Computed values

According to r²SCAN, tetragonal Ru$_{2}$CuAl$_{3}$ (P4/mmm) has a cell volume per atom of 13 A^3/atom.
At the HSE06 level, monoclinic Cu$_{2}$GeSeTe$_{2}$ (Cm) shows a cell volume per atom of 25 A^3/atom.
According to r²SCAN, monoclinic Ta$_{3}$W$_{2}$Mo (P2/m) has a cell volume per atom of 17 A^3/atom.
According to PBEsol, chalcopyrite CdGeAs$_{2}$ has a cell volume per atom of 25 A^3/atom.
According to LDA, trigonal Zr$_{5}$TiN$_{6}$ (P$\bar{3}$m1) has a cell volume per atom of 11 A^3/atom.
According to SevenNet-l3i5 (machine-learned potential), cubic Ta$_{3}$Ni (Pm$\bar{3}$n) has a cell volume per atom of 17 A^3/atom.
According to r²SCAN, tetragonal LaVO$_{4}$ (I4$_{1}$/a) (1.5 GPa) has a cell volume per atom of 13 A^3/atom. Experimentally, LaVO4 (P21/c) at ambient pressure has a volume of 13.90 Å³/atom (293 K, diffraction).
At the HSE06 level, CoGe2IrLu (I-4m2, #119) (+0.75% equibiaxial strain in (001)) shows a cell volume per atom of 16 A^3/atom.
According to SOGGA, tetragonal Ti$_{3}$Zn$_{2}$Al (P4/mmm) has a cell volume per atom of 15 A^3/atom.
At the PBEsol level, rhombohedral LuAlO$_{3}$ (R3c) shows a cell volume per atom of 10 A^3/atom.
According to PET-OMat-S (machine-learned potential), tetragonal Ca$_{10}$CuAg (I4/mmm) (ε$_{biax}$ = -2.4% in the (110) plane) has a cell volume per atom of 35 A^3/atom.
At the BEEF-vdW level, Sn2Se3S (Fmm2) shows a cell volume per atom of 26 A^3/atom.
At the HSE06 level, rhombohedral LaPtAl$_{4}$Ge$_{2}$ (R$\bar{3}$m) shows a cell volume per atom of 20 A^3/atom.
According to r2SCAN0, rhombohedral KLi$_{2}$Bi (R$\bar{3}$m) has a cell volume per atom of 29 A^3/atom.
At the MACE-MPA-0 (machine-learned potential) level, hexagonal Ta$_{2}$NbSn$_{3}$Se$_{6}$ (P$\bar{6}$2m) shows a cell volume per atom of 24 A^3/atom.
According to MEAM (force field), L12 VPt$_{3}$ has a cell volume per atom of 14 A^3/atom. Measurements on VPt3 (Pm-3m) find a volume of 14.59 Å³/atom (diffraction).